Calculated properties

Compound, Symmetry, System, measured, Theory, Remark, Result
reedmergnerite (NaSi₃BO₈), -, -, "a = 7.839, b = 12.373, c = 6.807 Å (triclinic feldspar, B ordered in T1o, single crystal, 300 K, C-1 setting, single-crystal X-ray diffraction, on the paper's own axes)", DFT-HSE06, -, unit cell dimension a 6.828 Å; b-axis length 7.231 Å; lattice parameter c 7.465 Å; α 115.01 °; lattice angle β 100.80 °; interaxial angle gamma 106.96 °
Mn2Al3Si3O11(OH)3, P21/m, -, -, r2SCAN+U, -, Mn spin magnetic moment ms 4.28 μB
hcp elemental terbium, -, -, "C33 74.4 GPa (single crystal), C44 21.8 GPa (single crystal)", vdW-DF3-opt2, -, elastic tensor component C33 86.2 GPa; elastic tensor component C44 21.7 GPa; elastic tensor component C66 25.4 GPa
NaVSi2O6, C2/c, -, -, vdW-DF2, -, rigidity modulus μ of the isotropic aggregate 66.8 GPa; isotropic Young's modulus 167 GPa; Poisson coefficient ν in the isotropic approximation 0.248; elastic tensor component C11 202 GPa; elastic tensor component C12 80.0 GPa; elastic tensor component C13 47.9 GPa
C15 Zn₂Zr, -, -, volume 16.86 Å³/atom (diffraction), DFT-PBEsol, -, mean atomic volume 16.1 A^3/atom
RhCeAs, Pnma, -, "bulk modulus 70 GPa (250 K, synchrotron powder XRD in a diamond anvil cell to 2.5 GPa)", DFT-r2SCAN, -, B0 105 GPa
theta-copper dialuminide, -, -, "bulk modulus 113.4 GPa (4.2 K, ultrasonic pulse-echo)", LAK, -, B0 111 GPa
zinc blende gallium monoarsenide, -, -, bulk modulus 75.3 GPa (zincblende), r2SCAN+D4, -, B0 75 GPa
rock salt strontium monosulfide, Fm3̄m, -, volume 27.14 Å³/atom (diffraction), RPBE, -, mean atomic volume 28.9 A^3/atom
geikielite (magnesium titanium trioxide), -, -, "highest zone-centre phonon 714 cm⁻¹ (powder, 293 K, Raman spectroscopy)", "PET-OMat, harmonic, on a structure that the potential relaxed and DFT didn't", without LO-TO splitting, highest-frequency Γ mode without LO–TO splitting 689 cm^-1
eulytite (bismuth orthosilicate), -, -, -, revPBE+D3, -, rigidity modulus μ of the isotropic aggregate 53.4 GPa; isotropic Young's modulus 127 GPa; Poisson coefficient ν in the isotropic approximation 0.186; elastic tensor component C11 146 GPa; elastic tensor component C12 27.8 GPa; elastic tensor component C13 27.8 GPa
hexagonal YAlO3, P63/mmc, -, "a = 3.678, c = 10.52 Å (hexagonal)", DFT-HSE06, -, unit cell dimension a 3.452 Å; lattice parameter c 11.334 Å
rhombohedral B4C, R-3m, on the r2SCAN structure, band gap 2.09 eV (optical measurements), HSE06 with spin-orbit coupling, -, calculated bandgap energy 2.53 eV
beryllium orthosilicate, R3̄, -, volume 8.82 Å³/atom (diffraction), AM05, -, mean atomic volume 8.9 A^3/atom
Heusler GaMnRu₂, -, -, -, r2SCAN+rVV10, -, Mn spin magnetic moment ms 2.98 μB
KAg2SbS3, P-1, -, -, LAK, -, unit cell dimension a 6.971 Å; b-axis length 9.581 Å; lattice parameter c 11.161 Å; α 91.55 °; lattice angle β 93.21 °; interaxial angle gamma 89.82 °
alpha-cuprous azide, -, -, -, PBE+D3, "of the electrons alone, at long wavelengths", refractive index n 2.40; Δn 1.03
Heusler Co2FeGe, Fm-3m, -, a = 5.743 Å, vdW-DF-cx, -, unit cell dimension a 5.664 Å
pyrite-type manganese ditelluride, Pa3̄, -, -, optB86b-vdW, in its own antiferromagnetic order, net magnetization 0.00 μ_B/atom
B1 silver monochloride, -, -, volume 21.33 Å³/atom (diffraction), PBE0, -, mean atomic volume 22.0 A^3/atom
AgYbGe, P6̄2m, -, "C33 39.7 GPa (hexagonal, single crystal, 4.2 K, zero field, ultrasonic phase comparison), C44 34.4 GPa (single crystal, 4.2 K, zero magnetic field, ultrasonic phase comparison), C66 25 GPa (hexagonal, single crystal, 4.2 K, zero field, ultrasonic phase comparison)", optB88-vdW, -, elastic tensor component C33 94.4 GPa; elastic tensor component C44 47.5 GPa; elastic tensor component C66 27.5 GPa
corundum-type Ti2O3, R-3c, -, "shear modulus 94.5 GPa, Poisson's ratio 0.302 (α-Al2O3 type, 296 K, Hill average of single-crystal constants, ultrasonic pulse)", r2SCAN+U, -, rigidity modulus μ of the isotropic aggregate 72.3 GPa; isotropic Young's modulus 191 GPa; Poisson coefficient ν in the isotropic approximation 0.323
beta-lithium metagallate, -, -, volume 10.75 Å³/atom (diffraction), DFT-PBEsol, -, mean atomic volume 10.8 A^3/atom
InF3, R-3c, -, band gap 8.2 eV, revTPSS, -, calculated bandgap energy 4.41 eV